[PET-OMat-S (machine-learned potential)] Ni9AlSn2 in I4/mmm, no. 139, I4/mmm-type order, 56% pairs of dissimilar atoms: V/N = 12 Å³ per atom
[PET-MAD-S 1.6 (machine-learned potential)] ScAg5 in C2/m, +2% biaxial strain in the (010) plane: V/N = 18 Å³ per atom
[DFT-PBEsol] BaSrO4 in C2/m, at 8 GPa: V/N = 14 Å³ per atom
[DFT-PBEsol] CdGePSb in P1, no. 1, P1-type order, 58% pairs of dissimilar atoms: V/N = 26 Å³ per atom
[DFT (r2SCAN)] Zn5Te2SSe2 in P1, P1 order with 50% unlike pairs: V/N = 24 Å³ per atom
[DFT-PBEsol] Hf5In11 in P4mm, no. 99: V/N = 21 Å³ per atom
[DFT-PBEsol] Ga3AlBSb5 in R3m, no. 160, +1% (0001) biaxial strain: V/N = 27 Å³ per atom
[N12] In4ZrTe4 in P-1, no. 2: V/N = 30 Å³ per atom
[DFT-PBEsol] Co6PtGe4 in P3m1, -3% biaxial strain in the (0001) plane: V/N = 13 Å³ per atom
[DFT (r2SCAN)] BaSr4Sc in Amm2, no. 38: V/N = 50 Å³ per atom
[DFT-PBEsol] Ti3Mo2Al in P4/mmm, no. 123, under 8 GPa: V/N = 15 Å³ per atom
[DFT-PBEsol] Ba2CaB6O12 in R-3, no. 148: V/N = 12 Å³ per atom [expt.: volume 12.48 Å³/atom (diffraction)]
[DFT-PBEsol] Cr3Al4 in I4/mmm, no. 139: V/N = 13 Å³ per atom
[EAM (force field)] TaTiCo3Cu in R3m, no. 160, +1.6% [0001] uniaxial strain: V/N = 13 Å³ per atom
[DFT-PBEsol] Na3TaF8 in C2/c, no. 15, -1% (100) biaxial strain: V/N = 12 Å³ per atom [expt.: unstrained Na3TaF8 (C2/c): volume 12.28 Å³/atom (153 K, diffraction)]
[r2SCAN+rVV10] MnPt2Co3 in C2/m, no. 12: V/N = 13 Å³ per atom